Simulation summary

When hafnium oxide (space group P42/nmc, No. 137) (-1% uniaxial strain along [110]) is calculated with r2SCAN, the strain energy per atom is 1.607 meV/atom and the uniaxial stress (tension positive) is -4.637 GPa.
In experiments on BiSCl (Pnma), the volume is 25.33 Å³/atom (diffraction). When bismuth sulfochloride (space group P21/m, No. 11) is calculated with r2SCAN+D3(BJ), the average volume per atom is 28.5 Å^3/atom.
When BaAl2PtAu (space group I4mm) is calculated with MACE-MPA-0 (machine-learned potential), the average volume per atom is 23.2 Å^3/atom.
When Cd2SeTe (space group I-42d) is calculated with r2SCAN, the wavenumber of the lowest-lying optical phonon at the Brillouin zone centre (negative if imaginary) is 38.50 cm^-1.
When CsICl6 (space group R-3m, No. 166) is calculated with r2SCAN, the average volume per atom is 32.9 Å^3/atom.
We ran HSEsol on TaCsAs2 (space group I-42d, No. 122) and found that its calculated energy band gap is 0.34 eV.
When YWN3 (space group R3c) (at 2.5 GPa) is calculated with DSH+SOC, the calculated energy band gap is 2.30 eV.
When AlGaN2 (space group R3m, No. 160) is calculated with PET-OMAD-S (machine-learned potential), the average volume per atom is 10.9 Å^3/atom.
We ran PBEsol on TbNbSi (space group P4/nmm) and found that its net spin moment is 2.19 μ_B/atom.
When CaSr2BaSe4 (space group P2/m, No. 10) is calculated with rev-vdW-DF2, the aggregate shear-wave velocity VS is 2.536 km s⁻¹ and the Debye temperature from elastic wave velocities is 265.1 K.
We ran rMS-RPBEl on Bi2LaO4Br (space group P4/mmm, No. 123) and found that its formation energy is -1.79 eV atom⁻¹.
We ran PBEsol on TaNiO4 (space group I-4m2, No. 119) and found that its average volume per atom is 11.4 Å^3/atom.
When PdSr3Ba (space group Pm-3m, No. 221) is calculated with r2SCAN (remark: doubtful), the DOS within ~0.2 eV of EF is 0.847 states/eV per atom.
We ran r2SCAN on Al2Cs2Sb2S (space group C2/m, No. 12) and found that its conduction-band effective mass is 0.29 m_0.
When Mg2Cd3ZnS6 (space group C222) is calculated with PBEsol, the hole effective mass (harmonic mean over directions) is 0.432 m_0, the Hill-averaged shear modulus GH is 19.64 GPa, the Hill-averaged Young's modulus is 53.32 GPa, the ν (Hill average) is 0.358 and the longitudinal sound velocity vl (polycrystalline) is 4.782 km s⁻¹.
We ran HSE06 on BiZn4Ba2P3 (space group C222, No. 21) and found that its average volume per atom is 22.6 Å^3/atom.
When ZnPtBa2N (space group P4/mmm, No. 123) is calculated with PBEsol, the K0 is 60 GPa.
When Mo2HfTi2 (space group R-3m, No. 166) is calculated with PBEsol, the wavenumber of the lowest-lying optical phonon at the Brillouin zone centre (negative if imaginary) is 133.4 cm^-1, the phonon-limited basal-plane resistivity at room temperature is 69.59 μΩ cm, the phonon resistivity ρph parallel to c at room temperature is 34.47 μΩ cm, the λe-ph is 0.829 and the mean free path of electrons at room temperature is 2.096 nm.
When PbLaSbO6 (space group P312, No. 149) (at 20 GPa) is calculated with BLYP, the wavenumber of the lowest-lying optical phonon at the Brillouin zone centre (negative if imaginary) is -50.17 cm^-1, the one-third of the trace of the high-frequency dielectric tensor is 4.482, the static refractive index n(0) averaged over directions is 2.117 and the birefringence n∥ − n⊥ relative to the optic axis is -0.176.
When Ga6AlBi7 (space group R3m) (on the lattice of Ga6AlSb7) is calculated with r2SCAN, the calculated energy band gap is 0.00 eV.
When AcNaTe2 (space group P63/mmc, No. 194) is calculated with HSE06, the calculated Eg (direct) is 2.564 eV.
We ran LDA on CdAu2GeSe2Te2 (space group Fmm2, No. 42) and found that its DOS within ~0.2 eV of EF is 0.138 states/eV per atom.
When Ag2W (space group Immm, No. 71) is calculated with PET-OMat-S (machine-learned potential) (remark: without LO-TO splitting), the ω_max(Γ) is 165 cm^-1.
We ran r2SCAN+D3(BJ) on In2Ca2SrAs4 (space group C2/m, No. 12) and found that its hole effective mass (harmonic mean over directions) is 0.402 m_0 and its mixing energy relative to Sr3In2As4 and Ca3In2As4 in the C2/m structure is 7.839 meV/atom.